Simulation summary

Compound & Space group & Case & measured & Method & Volume [Å³/atom] \\
\hline
GaAlBAs3 & P3m1, #156 & at 10 GPa & - & r2SCAN & 18.0 \\
LaAlSn & P-6m2, #187 & - & - & AM05+SOC & 25.7 \\
LiYSe2 & R3m, #160 & - & - & PBEsol & 23.3 \\
BaAu2Ga2 & I4/mmm, #139 & - & - & PET-OMat-S (machine-learned potential) & 24.0 \\
Cd3SeSTe & C2221, #20 & - & - & BEEF-vdW & 31.2 \\
TaMo2Mn & Immm, #71 & - & - & PBEsol & 14.7 \\
Sc2NiSb & Amm2, #38 & - & - & HSE06 & 20.0 \\
cubic dicalcium stannide & Fm-3m, #225 & -2% uniaxial strain along [001] & - & PBEsol & 34.3 \\
tungsten trisulfide & P4/nmm, #129 & - & - & r²SCAN+rVV10 & 28.9 \\
Au3In & Pmmn & -3% uniaxial strain along [001] & unstrained Au3In (Pmmn): volume = 17.98 Å³/atom (diffraction) & optB88-vdW & 19.0 \\
W3SnSe4Te4 & Pmm2, #25 & - & - & rVV10 & 26.2 \\
Al6P5As & C222 & at 1 GPa & - & GFN1-xTB (tight binding) & 21.2 \\
Sn3Se2I2 & C2/m, #12 & - & - & r²SCAN+rVV10 & 34.2 \\
Sc5BN6 & P2/m, #10 & - & - & r²SCAN0 & 10.5 \\
GST124 & R3m, #160 & +2% uniaxial strain along [11-20] & - & r²SCAN+rVV10 & 31.8 \\
Ag3Au & P63/mmc, #194 & - & - & r²SCAN+SOC & 17.3 \\